Computed values

formula	symmetry	system	theory	result	experiment
Re3SiAs6	I4/mmm, #139	-	r2SCAN+rVV10	volume 16.5 Å³ per atom	-
SrI2	Pbca, #61	-	diffusion Monte Carlo on cohesion (with LDA's fixed nodes, against r2SCAN)	diffusion Monte Carlo correction to the cohesive energy 0.04 eV atom⁻¹	-
V3Se5	C2/m	-	r2SCAN+rVV10	D_calc 4.85 g/cm³; energy above the convex hull of competing phases 65 meV per atom; crystal binding energy relative to isolated atoms 4.44 eV atom⁻¹; total density of states (TDOS) at EF 0.36 per eV per atom	-
Na2WSe3S	Pnma, #62	non-spin-polarized	r2SCAN meta-GGA	D_calc 4.07 g/cm³; crystal binding energy relative to isolated atoms 3.82 eV atom⁻¹	-
CsFeSiO4	Imm2, #44	-	r2SCAN meta-GGA	volume 17.2 Å³ per atom	-
hexagonal MnInO3	P6_3cm, #185	-	r2SCAN meta-GGA	incompressibility 187 GPa	-
FeInTh2PO5	P4/nmm, #129	-	r2SCAN meta-GGA	modulus of rigidity (G) 52 GPa; modulus of elasticity 139 GPa	-
Bi2NiO6	P42/mnm	(111) surface	r2SCAN meta-GGA	E_surf 0.96 J/m²	-
orthorhombic YFeO3	Pnma	-	r2SCAN meta-GGA	incompressibility 193 GPa	-
MnFe4Al3	I4/mmm, #139	-	r2SCAN meta-GGA	formation energy -0.12 eV atom⁻¹	-
NbOF	Pmmm, #47	-	r2SCAN meta-GGA	volume 18.1 Å³ per atom	-
SrMn2Co2Al2Ge2	I4mm	-	r2SCAN meta-GGA	D_calc 5.89 g/cm³; energy above the convex hull of competing phases 167 meV per atom; crystal binding energy relative to isolated atoms 3.99 eV atom⁻¹; total density of states (TDOS) at EF 0.39 per eV per atom	-
monoclinic GeAs	C2/m, #12	-	HSE06 hybrid DFT	computed bandgap 0.95 eV	band gap = 0.8 eV (monoclinic layered, single crystal, 77 K, scanning tunnelling spectroscopy)
Fe17O24	Pm	-	r2SCAN+U	maximum atomic magnetic moment μ_max 3.91 μB; μ_0M_s 0.00 T; absolute value of the spin polarization at EF 0.00 %; energy advantage of parallel spin alignment over the best alternative arrangement -218 meV per magnetic atom	-
Nb3Fe3C	Fd-3m, #227	-	DFT (PBEsol)	D_calc 8.64 g/cm³; energy above the convex hull of competing phases 24 meV per atom; total density of states (TDOS) at EF 0.89 per eV per atom	-
AgC2Sb	P-1	-	r2SCAN+rVV10	volume 16.8 Å³ per atom	-
LiGaSi2As4	I-4, #82	-	r2SCAN meta-GGA	D_calc 4.17 g/cm³; energy above the convex hull of competing phases 16 meV per atom; crystal binding energy relative to isolated atoms 3.48 eV atom⁻¹	-
Co3CuSb12	R-3	-	r2SCAN meta-GGA	net spin moment 0.00 Bohr magnetons per atom	-
ScHf5Nb2Mn11	Pm, #6	-	r2SCAN meta-GGA	modulus of rigidity (G) 77 GPa; modulus of elasticity 181 GPa	-
TaNb2Te5	C2/m	-	r2SCAN+rVV10	volume 26.6 Å³ per atom	-
Al7O2F17	Cc, #9	-	GW (G0W0 from r2SCAN)	computed bandgap 8.97 eV	-
CaB2TeO6	P3_2, #145	-	r2SCAN meta-GGA	formation energy -2.37 eV atom⁻¹	-
La2PtGe2	I41md	-	DFT (PBEsol)	D_calc 8.58 g/cm³; total density of states (TDOS) at EF 0.81 per eV per atom	-
TaPt2B	Cmcm, #63	non-spin-polarized	r2SCAN meta-GGA	volume 13.5 Å³ per atom	-